EuZnB5O10 (P21/c): theory against experiment

### Volume
| source | value | notes |
|---|---|---|
| r2SCAN | 9.09 Å³/atom | calculated |
| experiment | 9.04 Å³/atom | 293 K, diffraction |